Calculated properties

- AlCu [C2/m, #12]: r2SCAN+D3(BJ) (remark: doubtful: it includes the strain energy of another functional's geometry) heat of formation -0.12 eV per atom; vs measured: AlCu (η2, C2/m): formation enthalpy -39.9 kJ/mol
- ilmenite-type lithium metatantalate: SevenNet-0 (machine-learned potential) heat of formation -2.71 eV per atom; vs measured: LiTaO3 (hexagonal, R3c): formation enthalpy -1419.2 kJ/mol, or -2.9418 eV/atom (298 K)
- Cd3HgZnTe5 [P1, #1]: LDA (remark: doubtful: it includes the strain energy of another functional's geometry) heat of formation -0.31 eV per atom
- MgZnSn2O6 [R3, #146]: PBEsol heat of formation -1.91 eV per atom
- SnPbAl4O8 [Pm]: PBEsol heat of formation -2.50 eV per atom
- palladium monosilicide [P213, #198]: optB88-vdW (remark: doubtful: it includes the strain energy of another functional's geometry) heat of formation -0.20 eV per atom; vs measured: PdSi (Pnma): formation enthalpy -57.8 kJ/mol
- LiCuHf2Se5 [Cmcm, #63], two-dimensional crystal, 1 layer: PBE+D3(BJ) heat of formation -1.02 eV per atom
- Cs2PbSnI3Cl3 [Pmmm, #47]: PBE heat of formation -1.29 eV per atom
- Y3Sc4N7 [R3m, #160]: MACE-MPA-0 (machine-learned potential) heat of formation -1.82 eV per atom
- Pb2TiVO6 [P4/mmm, #123]: LAK (remark: doubtful: it includes the strain energy of another functional's geometry) heat of formation -2.35 eV per atom
- WC-type molybdenum monophosphide: PBEsol heat of formation -0.76 eV per atom
- ordered In0.5Ga0.5Se [R3m, #160]: PET-MAD-S 1.6+D3(BJ) (machine-learned potential) heat of formation -0.65 eV per atom
- V2O2ClBr [Pmm2, #25]: PBE+D3(BJ) heat of formation -1.76 eV per atom
- Ta5NbAs2P4 [Cm, #8]: PBEsol heat of formation -0.89 eV per atom
- In2Ga2P3As [Pmm2, #25]: MACE-MPA-0 (machine-learned potential) heat of formation -0.30 eV per atom
- Sc2TaNbN4O2 [Amm2, #38]: r2SCAN heat of formation -2.09 eV per atom
- Sb3GaSe2S2Te2 [Cm, #8]: rev-vdW-DF2 heat of formation -0.25 eV per atom
- Li2CdGeO4 [C2221, #20]: PBE heat of formation -1.76 eV per atom
- In5GaTe3Se3 [Cm, #8]: r2SCAN+D3(BJ) heat of formation -0.54 eV per atom
- MnCoPtNi [Pmm2, #25]: PBEsol heat of formation -0.06 eV per atom
- Sn2BiNbO6 [R3, #146]: SevenNet-0 (machine-learned potential) (remark: doubtful: it includes the strain energy of another functional's geometry) heat of formation -1.67 eV per atom
- rock-salt lithium chloride: PBEsol heat of formation -1.89 eV per atom; vs measured: formation enthalpy -408.5 kJ/mol (compiled standard enthalpy)
- chalcopyrite LiInTe2 [I-42d]: PBEsol (remark: doubtful: it includes the strain energy of another functional's geometry) heat of formation -0.54 eV per atom
- K2HgAs [P63/mmc, #194]: PET-MAD-S 1.6 (machine-learned potential) heat of formation -0.37 eV per atom